[DFT-PBEsol] BeCd2Zn2Te5 (R3m): volume = 29 Å3/atom
[DFT (LDA)] CuAu-ordered GaAlN2 (P-4m2), at 8 GPa: volume = 10 Å3/atom
[DFT-PBEsol] AgInSnTe3Se (P1): volume = 32 Å3/atom
[MS-B86bl] RuCoNiAl3 (P4mm), -2% isotropic strain within the (001) plane: volume = 12 Å3/atom
[DFT-r2SCAN] CdHgBe5S7 (R3m): volume = 17 Å3/atom
[PET-OMat-S (machine-learned potential)] YCu3P (P4mm): volume = 15 Å3/atom
[DFT-PBEsol] VMoN (Imma): volume = 11 Å3/atom
[PET-OMat-S (machine-learned potential)] TiRhAu (C2/c): volume = 16 Å3/atom
[r²SCAN+D4] Ag6AsPS8 (Pm): volume = 21 Å3/atom
[OFR2] PdCu4 (I4/m), uniaxial strain ∥ [001]: +1.5%: volume = 12 Å3/atom [observed: unstrained PdCu4 (P42/m): volume 12.44 Å³/atom (diffraction)]
[N12-SX] rutile (titanium(IV) oxide): volume = 10 Å3/atom [observed: volume 10.38 Å³/atom (diffraction)]
[AM05] Ag5BrI4 (I4/mmm), +2% isotropic strain within the (110) plane: volume = 28 Å3/atom
[DFT-r2SCAN] InAl4Sb5 (I-4): volume = 30 Å3/atom
[PET-OMAD-S (machine-learned potential)] Ta3Nb4 (I4/mmm), -2.4% biaxial strain in the (001) plane: volume = 17 Å3/atom
[B3LYP] NaGaAs (C2/m), -1% biaxial strain in the (001) plane: volume = 24 Å3/atom
[DFT-r2SCAN] Ni2SnGe3 (Pn-3m): volume = 17 Å3/atom
[DFT-PBEsol] HfMoCN (P-6): volume = 12 Å3/atom
[PET-OMAD-S (machine-learned potential)] K2MgZnAs2 (P-4m2): volume = 25 Å3/atom
[DFT-PBEsol] TlAgS (P-6m2): volume = 23 Å3/atom
[MS2] zincblende boron monophosphide (F-43m): volume = 12 Å3/atom [observed: volume 11.77 Å³/atom (diffraction)]
[r²SCAN+D4] H3SBr (R3m), uniaxial strain ∥ [1-100]: -3% (remark: doubtful: it relaxed to a cell whose proportions differ from the given one's by over 8%): volume = 15 Å3/atom
[OFR2] AuCd-type MoPt, uniaxial strain ∥ [001]: +1%: volume = 15 Å3/atom
[SevenNet-0 (machine-learned potential)] RbPtO6Cl (P312), -0.5% uniaxial strain along [0001]: volume = 15 Å3/atom
[revTPSS] barium aluminum sulfide (BaAl2S4) (I422): volume = 25 Å3/atom